Computed values

| Formula | Space group | experiment | Theory | Result |
|---|---|---|---|---|
| Tl2SiSeS2 | P-1 | - | r2SCAN+rVV10 | elastic stiffness C11 44.9 GPa; elastic stiffness C12 9.6 GPa; elastic stiffness C13 10.7 GPa; elastic stiffness C22 38.7 GPa; elastic stiffness C23 14.1 GPa; elastic stiffness C33 48.3 GPa |
| Ba$_6$N$_3$HBr$_2$ | P-3m1 | - | r2SCAN+rVV10 | elastic stiffness C11 68.2 GPa; elastic stiffness C12 28.3 GPa; elastic stiffness C13 26.6 GPa; elastic stiffness C33 70.1 GPa; elastic stiffness C44 23.3 GPa; elastic stiffness C14 -8.1 GPa |
| Mo$_6$W$_5$V | Immm | - | r2SCAN | elastic stiffness C44 120 GPa; elastic stiffness C55 169 GPa; elastic stiffness C66 120 GPa |
| Zn$_2$Pd$_3$Hf | P-3m1 | - | r2SCAN | elastic stiffness C11 224 GPa; elastic stiffness C12 137 GPa; elastic stiffness C13 119 GPa; elastic stiffness C33 241 GPa; elastic stiffness C44 19.1 GPa; elastic stiffness C14 28.0 GPa |
| barium cerium niobate | C2/m | - | r2SCAN+U | elastic stiffness C11 219 GPa; elastic stiffness C12 74.0 GPa; elastic stiffness C13 99.9 GPa; elastic stiffness C22 206 GPa; elastic stiffness C23 107 GPa; elastic stiffness C33 211 GPa |
| C6H12CaO12Zn | C2/c | - | r2SCAN+rVV10 | elastic stiffness C11 37.3 GPa; elastic stiffness C12 32.9 GPa; elastic stiffness C13 14.8 GPa; elastic stiffness C22 90.6 GPa; elastic stiffness C23 19.6 GPa; elastic stiffness C33 73.5 GPa |
| SrDy2O4 | Pnma | - | r2SCAN | elastic stiffness C11 169 GPa; elastic stiffness C12 75.6 GPa; elastic stiffness C13 59.7 GPa; elastic stiffness C22 286 GPa; elastic stiffness C23 91.3 GPa; elastic stiffness C33 232 GPa |
| Sr2Ca3Au2 | C2/m | - | r2SCAN | elastic stiffness C44 17.2 GPa; elastic stiffness C55 8.3 GPa; elastic stiffness C66 12.7 GPa; elastic stiffness C15 2.2 GPa; elastic stiffness C25 -1.5 GPa; elastic stiffness C35 4.9 GPa |
| Sn$_2$PdCa$_8$ | C2/m | - | r2SCAN | elastic stiffness C11 46.2 GPa; elastic stiffness C12 22.9 GPa; elastic stiffness C13 15.8 GPa; elastic stiffness C22 60.4 GPa; elastic stiffness C23 21.8 GPa; elastic stiffness C33 48.4 GPa |
| AlIn$_4$S$_6$ | Cc | - | r2SCAN+rVV10 | elastic stiffness C11 51.8 GPa; elastic stiffness C12 31.1 GPa; elastic stiffness C13 24.9 GPa; elastic stiffness C22 43.1 GPa; elastic stiffness C23 22.9 GPa; elastic stiffness C33 63.9 GPa |
| Bi3AsSe3 | P21/m | - | r2SCAN+rVV10 | elastic stiffness C11 42.2 GPa; elastic stiffness C12 27.6 GPa; elastic stiffness C13 4.2 GPa; elastic stiffness C22 89.6 GPa; elastic stiffness C23 7.4 GPa; elastic stiffness C33 76.3 GPa |
| Sn$_3$CaSe$_4$ | Pm | - | r2SCAN+rVV10 | elastic stiffness C44 12.2 GPa; elastic stiffness C55 11.3 GPa; elastic stiffness C66 47.3 GPa; elastic stiffness C15 -1.9 GPa; elastic stiffness C25 -2.6 GPa; elastic stiffness C35 -7.0 GPa |
| YGG (YGG) | - | C11 290 GPa (garnet), C12 116 GPa (single crystal), C44 95.5 GPa (garnet) | r2SCAN | elastic stiffness C11 288 GPa; elastic stiffness C12 119 GPa; elastic stiffness C44 93.9 GPa |
| Cu4O(SeO3)3 | P-1 | - | r2SCAN | elastic stiffness C11 71.2 GPa; elastic stiffness C12 21.3 GPa; elastic stiffness C13 16.0 GPa; elastic stiffness C22 70.1 GPa; elastic stiffness C23 31.0 GPa; elastic stiffness C33 75.5 GPa |
| C$_2$H$_6$N$_8$O$_5$ | P-1 | - | r2SCAN+rVV10 | elastic stiffness C24 -6.5 GPa; elastic stiffness C25 4.2 GPa; elastic stiffness C26 2.3 GPa; elastic stiffness C34 -3.8 GPa; elastic stiffness C35 4.2 GPa; elastic stiffness C36 1.4 GPa |
| BiLaSr$_2$O$_6$ | R-3 | - | r2SCAN | elastic stiffness C15 -6.2 GPa |
| magnesium cobalt sulfide | Fd-3m | - | r2SCAN | elastic stiffness C11 147 GPa; elastic stiffness C12 86.6 GPa; elastic stiffness C44 62.6 GPa |
| Pd4BBi | C2/c | - | r2SCAN | elastic stiffness C44 47.6 GPa; elastic stiffness C55 36.9 GPa; elastic stiffness C66 42.6 GPa; elastic stiffness C15 -0.7 GPa; elastic stiffness C25 3.8 GPa; elastic stiffness C35 -3.7 GPa |
| scheelite-type CaMoO4 | I41/a | C11 144.7 GPa (tetragonal, single crystal, 298 K), C12 66.4 GPa (single crystal), C13 46.6 GPa (tetragonal, single crystal, 298 K), C33 126.5 GPa (single crystal), C44 36.9 GPa (tetragonal 4/m, single crystal), C66 46.1 GPa (single crystal, 293 K) | r2SCAN | elastic stiffness C11 152 GPa; elastic stiffness C12 65.2 GPa; elastic stiffness C13 50.1 GPa; elastic stiffness C33 132 GPa; elastic stiffness C44 36.9 GPa; elastic stiffness C66 46.1 GPa |
| Zn$_2$SrBa$_2$ | Cmmm | - | r2SCAN | elastic stiffness C11 31.0 GPa; elastic stiffness C12 10.8 GPa; elastic stiffness C13 9.0 GPa; elastic stiffness C22 10.6 GPa; elastic stiffness C23 9.8 GPa; elastic stiffness C33 18.9 GPa |
| FeIrO5 | P-1 | - | r2SCAN+U | elastic stiffness C44 76.9 GPa; elastic stiffness C55 84.1 GPa; elastic stiffness C66 64.5 GPa; elastic stiffness C14 2.6 GPa; elastic stiffness C15 -18.2 GPa; elastic stiffness C16 2.1 GPa |
| Zr$_3$Pb$_2$S$_8$ | C2/m | - | r2SCAN+rVV10 | elastic stiffness C44 26.9 GPa; elastic stiffness C55 25.5 GPa; elastic stiffness C66 6.3 GPa; elastic stiffness C15 1.7 GPa; elastic stiffness C25 2.7 GPa; elastic stiffness C35 -3.1 GPa |
| PtSr$_4$O$_6$ | R-3c | - | r2SCAN | elastic stiffness C11 164 GPa; elastic stiffness C12 71.4 GPa; elastic stiffness C13 65.5 GPa; elastic stiffness C33 219 GPa; elastic stiffness C44 59.2 GPa; elastic stiffness C14 7.2 GPa |
| zinc-blende mercury(II) selenide | F-43m | C11 69 GPa (0 K, 10 MHz ultrasonic pulse-echo), C12 43.07 GPa (300 K, 10 MHz ultrasonic pulse-echo), C44 22.7 GPa (zinc blende, 292 K, ultrasound) | r2SCAN+rVV10 | elastic stiffness C11 61.8 GPa; elastic stiffness C12 49.2 GPa; elastic stiffness C44 19.9 GPa |
| CuMn$_2$Ti$_3$P$_6$O$_{24}$ | P1 | - | r2SCAN+U | elastic stiffness C44 52.2 GPa; elastic stiffness C55 53.8 GPa; elastic stiffness C66 56.6 GPa; elastic stiffness C14 -7.9 GPa; elastic stiffness C15 -9.9 GPa; elastic stiffness C16 -4.5 GPa |
| Na5P3O10 | C2/c | - | r2SCAN | elastic stiffness C11 73.7 GPa; elastic stiffness C12 23.0 GPa; elastic stiffness C13 37.1 GPa; elastic stiffness C22 82.0 GPa; elastic stiffness C23 24.4 GPa; elastic stiffness C33 77.3 GPa |
| RhNi$_5$Fe$_6$ | Cmmm | - | r2SCAN | elastic stiffness C11 233 GPa; elastic stiffness C12 172 GPa; elastic stiffness C13 168 GPa; elastic stiffness C22 228 GPa; elastic stiffness C23 167 GPa; elastic stiffness C33 292 GPa |
| PdSn5 | I4/mcm | - | r2SCAN | elastic stiffness C11 92.7 GPa; elastic stiffness C12 39.8 GPa; elastic stiffness C13 46.6 GPa; elastic stiffness C33 63.4 GPa; elastic stiffness C44 6.6 GPa; elastic stiffness C66 24.9 GPa |
| Zn$_3$PdBa$_4$ | Pmm2 | - | r2SCAN | elastic stiffness C11 42.9 GPa; elastic stiffness C12 17.8 GPa; elastic stiffness C13 15.6 GPa; elastic stiffness C22 32.0 GPa; elastic stiffness C23 17.4 GPa; elastic stiffness C33 18.0 GPa |
| HfV4S8 | P63/mmc | - | r2SCAN | elastic stiffness C11 146 GPa; elastic stiffness C12 15.7 GPa; elastic stiffness C13 36.0 GPa; elastic stiffness C33 148 GPa; elastic stiffness C44 50.8 GPa |
| PdAg9Au2 | P4/mmm | - | r2SCAN | elastic stiffness C11 143 GPa; elastic stiffness C12 102 GPa; elastic stiffness C13 105 GPa; elastic stiffness C33 142 GPa; elastic stiffness C44 51.0 GPa; elastic stiffness C66 47.7 GPa |
| Ba12Au6Sb | Im-3 | - | r2SCAN | elastic stiffness C11 32.3 GPa; elastic stiffness C12 10.5 GPa; elastic stiffness C44 4.9 GPa |